DFT results

formula	space group	case	functional	remark	result	expt.
GaAs doped to 10^16.4 cm⁻³ with carbon and heat-treated at 400 °C following growth at 600 °C in 10^−1 bar of hydrogen with the anion chemical potential a fraction 0.2 of the way from the anion-poor to the anion-rich limit	-	-	VASP (PBEsol)	an upper limit	log10 of the compensating charge density in cm⁻³ 12	-
hexagonal SrMgNi₃Zn	P6̄m2	-	DFT-r2SCAN	-	ρ_calc 5.97 g cm⁻³; E_hull (compound itself excluded from the hull) 109 meV/atom; cohesive energy per atom 3.22 eV per atom; electronic density of states at the Fermi level N(EF) 0.55 per eV per atom	-
SnSe grown at 600 °C (anion share 1) with Na at a doping level of 10^20.4 cm⁻³	-	-	VASP (PBEsol with hybrid band edges)	-	log10 p (cm^-3) 20.40; acceptor level EA 0.00163 eV; log10 of the compensating charge density in cm⁻³ 17.69; dopant supersaturation 0.0655 eV	-
orthorhombic NbP₂	Cmc2₁	-	DFT-r2SCAN	-	atomic volume 16.2 Å³ per atom	-
Pt/Pd(111) at −1% strain	-	-	VASP (RPBE)	-	d-band center -1.93 eV; minimum energy change for swapping with a second-layer atom 0.02 eV; OH adsorption energy relative to the scaling line 0.31 eV; η_ORR 0.550 V; hydrogen evolution overpotential 0.21 V	-
rhombohedral TlHf₂Te₄	R3m	-	r2SCAN+rVV10	-	atomic volume 30.5 Å³ per atom	-
orthorhombic YBi₂O₂Cl₅(010) slab	Cmcm	-	r2SCAN+rVV10	-	IE (semilocal DFT) 8.95 eV; electron affinity (semilocal DFT) 6.17 eV	-
tetragonal CaCu₂O₄	I4₁/amd	face: (0 0 1)	r2SCAN, with faces that PET-OMat relaxed and DFT didn't	-	formation energy of a 5 nm nanoparticle (slabs relaxed with an MLIP only) -1.361 eV per atom	-
MoS2: monolayer MoS2 with 3 O added, structure 72b878	-	-	our DFT code (PBEsol)	-	energy difference ΔE with respect to the starting configuration -5.37 eV	-
monoclinic TlSbSe₂	C2/m	-	r2SCAN+rVV10	-	atomic volume 28.2 Å³ per atom	TlSbSe2 (Cmmm): volume = 28.21 Å³/atom (diffraction)
tetragonal NaBaHO	P4/mmm	-	DFT-r2SCAN	-	atomic volume 18.9 Å³ per atom	-
orthorhombic Ag₂PdO₂(013) slab	Immm	-	r2SCAN+rVV10	-	surface energy σ 1.05 J m-2	-
10 µm of 2H-C, doped to 1e16 cm⁻³	-	-	VASP (PBE)	-	breakdown voltage 2140 V; peak E-field at breakdown 3.74 MV/cm; field at which an electron creates 10⁴ electron–hole pairs per centimetre travelled 7.47 MV/cm	-
hexagonal LaPd₂In	P6₃/mmc	-	DFT-r2SCAN	-	ρ_calc 8.76 g cm⁻³; E_hull (compound itself excluded from the hull) -7 meV/atom; cohesive energy per atom 4.48 eV per atom; electronic density of states at the Fermi level N(EF) 0.48 per eV per atom	-
famatinite Cu3SbS4	I-42m	-	r2SCAN+rVV10	-	atomic volume 19.1 Å³ per atom	volume = 19.49 Å³/atom (diffraction)
monoclinic K₂CdThO₄	P2/m	-	DD-r2SCANH with spin-orbit coupling	-	Eg^dir − Eg (DD-r2SCANH) 0.45 eV	-
Si2O(PO4)2	R-3m	-	DFT-r2SCAN	-	magnetic moment 0.00 μ_B/atom	-
Na3ScV2O8	P-3	-	DFT-HSE06	-	calculated band gap Eg 4.96 eV	-
orthorhombic LaCu₄Al	Cmmm	Hᵢ center	BEEF-vdW	-	Eb of one added H atom 0.06 eV; relaxation volume of one H interstitial 1.3 Å^3; change in total magnetic moment of the cell on adding one H atom 0.00 μB	-
CH₂-bridged dimer NC–Si(O)–CH₂–Si–H	-	-	VASP (PBE, half hole)	-	Si(2p) core-electron binding energy shift at the right atom 0.28 eV	-
B2 MgAg	Pm-3m	-	DFT-r2SCAN	-	atomic volume 18.0 Å³ per atom	volume = 18.00 Å³/atom (diffraction)
orthorhombic RbYZnTe₃	Pnma	-	r2SCAN+rVV10	-	magnetic moment 0.00 μ_B/atom	-
trigonal Cs₄PdPtC₄	P3̄m1	-	r2SCAN+rVV10	-	ρ_calc 5.13 g cm⁻³; E_hull (compound itself excluded from the hull) 0 meV/atom; cohesive energy per atom 4.56 eV per atom	-
rhombohedral Ba₃Cu₂As₂F₂	R3̄m	-	DFT-r2SCAN	-	atomic volume 23.4 Å³ per atom	-
half-Heusler TiFeSb	-	-	DFT-PBE	-	magnetic moment 0.32 μ_B/atom	-
tetragonal Na₂BaCaAs₂	P4/nmm	-	DFT-HSE06	-	calculated band gap Eg 0.95 eV	-
Tl2OBr2Cl2	I4/mmm	-	r2SCAN+rVV10	-	ΔHf -0.56 eV per atom	-
cubic PbCl₂	Fm3̄m	-	PET-MAD, harmonic, on a structure that the potential relaxed and DFT didn't	-	MLIP-predicted lowest ω_opt(Γ) (< 0 if imaginary) 74 cm-1; highest zone-centre mode wavenumber from an ML force field neglecting LO/TO splitting 178 cm-1; phonon ω_min over cell-doubling q (ML potential, < 0 if imaginary) 28 cm-1; MLIP minimum phonon frequency ω_min (negative if imaginary, otherwise 0) 0 cm-1; MLIP maximum phonon frequency 210 cm-1; mean phonon frequency ⟨ω⟩ (MLIP) 105 cm-1	-
rhombohedral AcSBr	R3̄m	spin-restricted	r2SCAN+rVV10	-	ΔHf -2.44 eV per atom	-
Hf(SeO3)2	Pa-3	-	DFT-r2SCAN	-	ΔHf -1.80 eV per atom	-
orthorhombic Sc₂SnSe₄	Pnma	-	r2SCAN+rVV10	-	atomic volume 24.2 Å³ per atom	-
orthorhombic RbKNb₂N₄	Pbca	-	DFT-r2SCAN	-	magnetic moment 0.00 μ_B/atom	-